Computed values

According to PET-OMat-S (machine-learned potential), C4 Ge1 Hf1 Ti2 (P3m1, no. 156) has an elastic constant C44 of 57.57 GPa, a Poisson's ratio (Hill average) of 0.347, a longitudinal speed of sound in a polycrystal of 6.042 km/s, a transverse speed of sound in a polycrystal of 2.926 km/s and an elastic Debye temperature of 409.9 K.
According to PET-OMAD-S (machine-learned potential), Al1 N6 Sc5 (P-3m1, no. 164) has an elastic constant C44 of 146.3 GPa, a Poisson's ratio (Hill average) of 0.195, a longitudinal speed of sound in a polycrystal of 9.687 km/s, a transverse speed of sound in a polycrystal of 5.961 km/s and an elastic Debye temperature of 890.0 K.
According to PET-MAD-S 1.6 (machine-learned potential), La4 Pd3 Pt3 Y2 (I4/mmm, no. 139) has an elastic constant C44 of 10.46 GPa, a Poisson's ratio (Hill average) of 0.409, a longitudinal speed of sound in a polycrystal of 3.339 km/s, a transverse speed of sound in a polycrystal of 1.311 km/s and an elastic Debye temperature of 155.6 K.
At the PET-OMat-S (machine-learned potential) level, Mn1 Ti2 V3 (R-3m, no. 166) shows an elastic constant C44 of 45.93 GPa, a Poisson's ratio (Hill average) of 0.367, a longitudinal speed of sound in a polycrystal of 6.098 km/s, a transverse speed of sound in a polycrystal of 2.799 km/s and an elastic Debye temperature of 386.5 K.
According to GFN1-xTB (tight binding), Al4 As1 P2 Sb1 (I-4, no. 82) has an elastic constant C44 of 43.44 GPa, a highest zone-centre vibration of the computed cell of 415.5 cm⁻¹, a Poisson's ratio (Hill average) of 0.308, a Vickers hardness (empirical estimate) of 4.727 GPa, a longitudinal speed of sound in a polycrystal of 5.728 km/s and a transverse speed of sound in a polycrystal of 3.016 km/s.
At the SevenNet-l3i5 (machine-learned potential) level, CsCuC2 (P4/mmm) shows an elastic constant C44 of 4.48 GPa and a Poisson's ratio (Hill average) of 0.272.
At the PET-MAD-S 1.6 (machine-learned potential) level, In4Al3P4Bi3 (R3m) shows an elastic constant C44 of 22.19 GPa, a Poisson's ratio (Hill average) of 0.297, a longitudinal speed of sound in a polycrystal of 4.019 km/s, a transverse speed of sound in a polycrystal of 2.159 km/s and an elastic Debye temperature of 235.8 K.
At the PET-OMAD-S (machine-learned potential) level, Cd1 K4 P2 (R-3m, no. 166) shows an elastic constant C44 of 4.89 GPa, a highest zone-centre vibration of the computed cell of 345.4 cm⁻¹, a Poisson's ratio (Hill average) of 0.294, a longitudinal speed of sound in a polycrystal of 3.460 km/s, a transverse speed of sound in a polycrystal of 1.868 km/s and an elastic Debye temperature of 189.8 K.
At the PET-OMAD-S (machine-learned potential) level, Ag2 Zn1 Zr1 (I-4m2, no. 119) shows an elastic constant C44 of 56.25 GPa, a Poisson's ratio (Hill average) of 0.380, a longitudinal speed of sound in a polycrystal of 4.135 km/s, a transverse speed of sound in a polycrystal of 1.818 km/s and an elastic Debye temperature of 237.5 K.
At the PET-OMAD-S (machine-learned potential) level, RbSrBiBr6 (P312) shows an elastic constant C44 of 4.14 GPa, a Poisson's ratio (Hill average) of 0.339, a longitudinal speed of sound in a polycrystal of 1.938 km/s, a transverse speed of sound in a polycrystal of 0.956 km/s and an elastic Debye temperature of 93.03 K.
According to PET-OMAD-S (machine-learned potential), Hg3 Mg3 Se5 Te1 (P3m1, no. 156) has an elastic constant C44 of 11.89 GPa, a Poisson's ratio (Hill average) of 0.373, a longitudinal speed of sound in a polycrystal of 3.258 km/s, a transverse speed of sound in a polycrystal of 1.464 km/s and an elastic Debye temperature of 161.1 K.
According to PET-MAD-S 1.6 (machine-learned potential), Ga5P2As2Sb (R3m) has an elastic constant C44 of 37.14 GPa, a Poisson's ratio (Hill average) of 0.239, a Vickers hardness (empirical estimate) of 6.154 GPa, a longitudinal speed of sound in a polycrystal of 4.902 km/s, a transverse speed of sound in a polycrystal of 2.869 km/s and an elastic Debye temperature of 333.6 K.
According to PET-OMAD-S (machine-learned potential), khatyrkite (Al2Cu) has an elastic constant C44 of 29.25 GPa, a Poisson's ratio (Hill average) of 0.344, a longitudinal speed of sound in a polycrystal of 5.744 km/s, a transverse speed of sound in a polycrystal of 2.802 km/s and an elastic Debye temperature of 384.7 K. Experiment gives Al2Cu (I4/mcm) a Poisson's ratio of 0.34 and a Debye temperature of 402 K (single crystal, from elastic constants, pulse-echo-overlap elastic constants at 4.2 K).
At the rigid-ion Morse (force field) level, LiNbO3-type MgTiO3 (R3c) shows an elastic constant C44 of 97.92 GPa, a Poisson's ratio (Hill average) of 0.274, a longitudinal speed of sound in a polycrystal of 9.265 km/s, a transverse speed of sound in a polycrystal of 5.170 km/s and an elastic Debye temperature of 788.0 K. In experiments on MgTiO3 (R-3), the Debye temperature is 687 K (from elastic constants, from the density and sound velocities measured by Liebermann). In experiments on MgTiO3 (ilmenite structure, R-3), the longitudinal speed of sound is 8.38 km/s (polycrystal) and the transverse speed of sound is 4.49 km/s (polycrystal).
At the PET-MAD-S 1.6 (machine-learned potential) level, Mg2CdZn2Te5 (I-4m2) shows an elastic constant C44 of 22.50 GPa, a Poisson's ratio (Hill average) of 0.314, a longitudinal speed of sound in a polycrystal of 3.592 km/s, a transverse speed of sound in a polycrystal of 1.871 km/s and an elastic Debye temperature of 196.7 K.
According to PET-OMat-S (machine-learned potential), V2PdN (R-3m) has an elastic constant C44 of 70.09 GPa, a Poisson's ratio (Hill average) of 0.301, a longitudinal speed of sound in a polycrystal of 6.354 km/s, a transverse speed of sound in a polycrystal of 3.392 km/s and an elastic Debye temperature of 494.9 K.